| crystal | symmetry | system | theory | remark | result | expt. |
|---|---|---|---|---|---|---|
| TaTi2Zr3N6(0 1 0) slab | C2/m | film 14.0 angstroms in thickness | HISS | doubtful: it includes the strain energy of another functional's geometry | surface formation energy 2.65 J m⁻² | - |
| HfTi2Te6 | - | neutral Ti vacancy in a sheet, 36-atom cell, from the pure elements | r²SCAN+D3(BJ) | doubtful | energy of formation 4.45 eV | - |
| InBaLiCl6 | P312 | point defect Cl_i^×, 27 atoms/cell | WC | - | total spin moment ms of the cell 1 μ_B; max. atomic spin moment ms 0.501 μ_B | - |
| triclinic niobium trisulfide | - | - | r²SCAN+rVV10 | - | lattice parameter a 4.996 Å; unit cell dimension b 6.755 Å; cell length c 9.181 Å | a = 4.963, b = 6.73, c = 9.144 Å (single crystal, single-crystal X-ray diffraction, on the paper's own axes) |
| GaCo2Y2(1 0 0) slab | Cmmm | film 7.4 angstroms in thickness | GGA-PBEsol | - | ⟨dNN⟩ 2.445 Å; film thickness t from the outermost nuclear positions 5.511 Å; min. internuclear distance 2.207 Å | - |
| LiMgBN2 | I-4m2 | neutral Mg vacancy, 45-atom cell | HSEsol | - | theoretical maximum gap around the Fermi energy 3.129 eV; theoretical electronic gap between occupied and empty levels 0.000 eV; total spin moment ms of the cell 2 μ_B; max. atomic spin moment ms 0.169 μ_B | - |
| Ag3LiSr4Te4F4 | I-42m | - | r²SCAN | - | average volume per atom 22.6 Å3/atom | - |
| Ni2HfSi2 | I4/mmm | point defect Pb_Hf, 1/5 substitution | GGA-PBEsol | - | energy of substitution 4.33 eV | - |